formula, symmetry, case, theory, result, measured
Rb2BrCl5, P21/m, -, r²SCAN, net magnetic moment μ 0.00 Bohr magnetons per atom, -
Zn9Cu14Si3, R3m, (11-20) face, r²SCAN, surface energy 1.19 J/m2, -
Sc3B4Se, P-6m2, spin-orbit: if heavy, r²SCAN, "electrical resistivity due to phonon scattering at 300 K in the direction of highest conductivity (r²SCAN plus any spin-orbit coupling correction) 14.22 micro-ohm cm; resistivity along the most resistive direction divided by that along the least resistive (r²SCAN, any spin-orbit correction included) 2.56; electrical resistivity due to phonon scattering at 77 K in the Ziman approximation, using r2SCAN with any correction for spin-orbit interaction 0.72 micro-ohm cm; phonon-limited TCR at 300 K (r2SCAN, including any SOC correction) 0.512 % per K; electron Drude lifetime τ_D at T = 300 K from r2SCAN, with spin–orbit correction if any 16.0 fs; plasma frequency ω_p (r²SCAN, with any spin-orbit correction) 4.14 eV", -
MgBeS2, Pna21, -, r2SCAN+rVV10, atomic volume 18.1 Å³/atom, -
SnPtO4, P2/m, -, r²SCAN, formation enthalpy -1.17 eV atom⁻¹, -
K2NaSbSeS3, Cmc21, -, r2SCAN+rVV10, lowest optical phonon frequency at Γ -17 cm⁻¹; highest optical phonon frequency for q → 0 including the nonanalytic term 384 cm⁻¹, -
AlLiH4, Cmmm, -, r²SCAN, mass density 1.22 g/cm^3; decomposition energy ΔE_d (compound minus competing phases) 9 meV per atom; cohesive energy E_c 2.64 eV atom⁻¹, "AlLiH4 (P21/c): cohesive energy 1472.7 kJ/mol, or 2.5439 eV per atom (standard enthalpy of atomisation at 298 K); AlLiH4 (phase not stated): density 0.917 g/cm³ (298 K, monoclinic)"
Sn2Ru2La, P4/nmm, -, r²SCAN, formation enthalpy -0.38 eV atom⁻¹, -
Ti5HfO6, P-62m, -, r²SCAN, B_0 226 GPa, -
Be4TaHf3Ge4, P-6m2, -, r²SCAN, formation enthalpy -0.45 eV atom⁻¹, -
Cr2MgO4, Fd-3m, -, HSE, calculated direct band gap 4.76 eV, Cr2MgO4 (Fd-3m): band gap 2.98 eV (nanostructure)
PrK2SbS4, C2, -, "at 0 K, r2SCAN", maximum clamped Pockels coefficient r^S 18.19 pm/V; max. n³r^S 257.7 pm/V; highest ratio of constant-strain n³r to relative permittivity along the field 15.59 pm/V, -